Calculated properties

Rb2MoO4 in C2/m, +1% uniaxial strain along [100]
functional: MACE-MPA-0 (machine-learned potential)
strain energy: 0.188 meV atom⁻¹
longitudinal stress in uniaxial tension (+) or compression (−): 0.273 GPa

θ-alumina, +3% (001) biaxial strain, out-of-plane dimension fixed
functional: GGA-PBEsol
strain energy: 22.19 meV atom⁻¹
avg. in-plane stress (+ = tension): 12.34 GPa

Ag$_{2}$Nb$_{2}$O$_{3}$Se$_{3}$ in R3, P = 4 GPa
functional: GGA-PBE
lattice parameter along the a axis: 6.225 Å
c lattice constant: 15.45 Å
ρ: 6.597 g/cm³
⟨d$_{NN}$⟩: 2.246 Å

fluorite-type strontium fluoride, (110) plane strained biaxially by +2%
functional: PBE+D3(BJ)+SOC
average volume per atom: 17 Å³ per atom
experiment: unstrained SrF2 (Fm-3m): volume 15.54 Å³/atom (diffraction)

ZrNI in R-3m, -0.5% biaxial strain in the (0001) plane
functional: PBE+D3(BJ)
average electron effective mass: 0.88 m0

Pb$_{2}$TeS in R$\bar{3}$m
functional: GGA-PBE
average volume per atom: 31 Å³ per atom

Ir2Pd in I4/mmm, -1.6% biaxial strain in the (001) plane
functional: GGA-PBEsol
near-Fermi-level density of states (DOS, window half-width ≈ 0.2 eV): 1.237 states/eV per atom
average v$_{F}$: 4.131 10⁵ m/s
avg. in-plane stress (+ = tension): -8.319 GPa

MoSi$_{7}$C$_{8}$ in R3m, under uniaxial strain of +0.5% in the [0001] direction
functional: r²SCAN
near-Fermi-level density of states (DOS, window half-width ≈ 0.4 eV): 0.115 states/eV per atom
strain energy: 0.441 meV atom⁻¹
longitudinal stress in uniaxial tension (+) or compression (−): 2.656 GPa

CoNi3Ge4 in R3
functional: GGA-PBEsol
N(E$_{F}$): 0.588 states/eV per atom

orthorhombic strontium zirconate in Pnma
functional: PBE0@PBE
calculated smallest valence-to-conduction band gap at the same k-point: 6.408 eV

Si$_{2}$CGe in P$\bar{4}$m2
functional: PBE+D3(BJ)
formation energy: 0.3 eV/atom

Mo$_{2}$S$_{3}$Te in Imm2, under uniaxial strain of +0.8% in the [100] direction
functional: PBE+D3(BJ)
average electron effective mass: 0.62 m0

EuTiO3 in I4/mcm, +2.4% biaxial strain in the (001) plane
functional: HSEsol
net magnetic moment μ: 1.4 μB/atom
experiment: unstrained EuTiO3 (perovskite, slightly tetragonal at low temperature, I4/mcm): saturation moment per atom 1.346 μB (powder, SQUID magnetometry)

ZnCdIn$_{4}$Se$_{8}$ in C2
functional: DFT-LDA
m$_{h}$* (harmonic average over directions): 0.242 m0

SnO$_{2}$ (tin dioxide) in R32
functional: PET-OMAD-S (machine-learned potential)
average volume per atom: 26 Å³ per atom
experiment: SnO2 (P42/mnm): volume 11.92 Å³/atom (diffraction)

PtCoGeSi in P2$_{1}$/m
functional: MACE-MPA-0 (machine-learned potential)
average volume per atom: 14 Å³ per atom

Sr$_{2}$ZrSnO$_{6}$ in Amm2, P = 2 GPa
functional: GGA-PBEsol
average volume per atom: 14 Å³ per atom

W4GaTe8 in F-43m
functional: PET-MAD-S 1.6 (machine-learned potential)
polycrystalline shear modulus in the Voigt-Reuss-Hill approximation: 42.63 GPa
VRH-averaged elastic modulus E: 107.8 GPa
elastic modulus C$_{11}$: 131.5 GPa
elastic modulus C$_{12}$: 48.79 GPa
elastic modulus C$_{44}$: 43.51 GPa

Ti$_{2}$PSn in P6$_{3}$/mmc
functional: PET-OMat-S (machine-learned potential)
B$_{0}$: 105 GPa

Hf$_{3}$S$_{4}$Se$_{2}$ in Cm, (010) plane strained biaxially by -1%
functional: PBE+D3(BJ)
lattice parameter along the a axis: 13.22 Å
unit-cell edge length b: 3.649 Å
c lattice constant: 8.528 Å
ρ: 6.867 g/cm³
⟨d$_{NN}$⟩: 2.552 Å
distance from sulfur to the closest atom in its first coordination shell: 2.513 Å

LiCuInS$_{3}$ in Imm2, P = 6 GPa
functional: LAK
calculated E$_{g}$: 0.0 eV

Sn$_{2}$GeSi in R3m
functional: GGA-PBEsol
near-Fermi-level density of states (DOS, window half-width ≈ 0.2 eV): 0.199 states/eV per atom
average v$_{F}$: 5.100 10⁵ m/s

NbRu in P4/mmm
functional: SevenNet-0 (machine-learned potential)
remark: without LO-TO splitting
maximum zone-center phonon frequency (no LO-TO splitting): 52 cm⁻¹

Mn3AgZn2 in Cmmm
functional: MACE-MPA-0 (machine-learned potential)
formation energy: 0.1 eV/atom

InSn$_{3}$ in Fm$\bar{3}$m, +1.6% strain along [111], no Poisson relaxation
functional: DFT-LDA
remark: doubtful
average v$_{F}$: 10.64 10⁵ m/s

AlTaS$_{4}$ in P$\bar{6}$m2
functional: PBE+rVV10L
near-Fermi-level density of states (DOS, window half-width ≈ 0.4 eV): 0.645 states/eV per atom

RbLiMgF$_{4}$ in P4/mmm, P = 2 GPa
functional: GGA-PBEsol
lattice parameter along the a axis: 3.853 Å
c lattice constant: 6.681 Å
ρ: 3.225 g/cm³
⟨d$_{NN}$⟩: 2.090 Å
distance from lithium to the closest atom in its first coordination shell: 1.927 Å
longest Li bond length in the first coordination shell: 1.927 Å

Ga$_{3}$PAs$_{2}$ in P6$_{3}$mc
functional: GFN1-xTB (tight binding)
average volume per atom: 23 Å³ per atom

KBiSn2O6 in Amm2, +2% uniaxial strain along [010]
functional: r²SCAN+rVV10
average electron effective mass: 0.32 m0

W2MoO9 in Cmmm, -0.75% uniaxial strain along [001]
functional: GGA-PBEsol
remark: doubtful: the gap is so narrow that the bands may be inverted
average electron effective mass: 0.22 m0

Al$_{2}$NCl, two-dimensional (2D) nanosheet, +0.75% in-plane biaxial strain
functional: HSE06+D3(BJ)
conduction band minimum below the vacuum level: 2.5 eV

MgCdIn$_{4}$O$_{8}$ in F$\bar{4}$3m
functional: HSE
calculated smallest valence-to-conduction band gap at the same k-point: 3.059 eV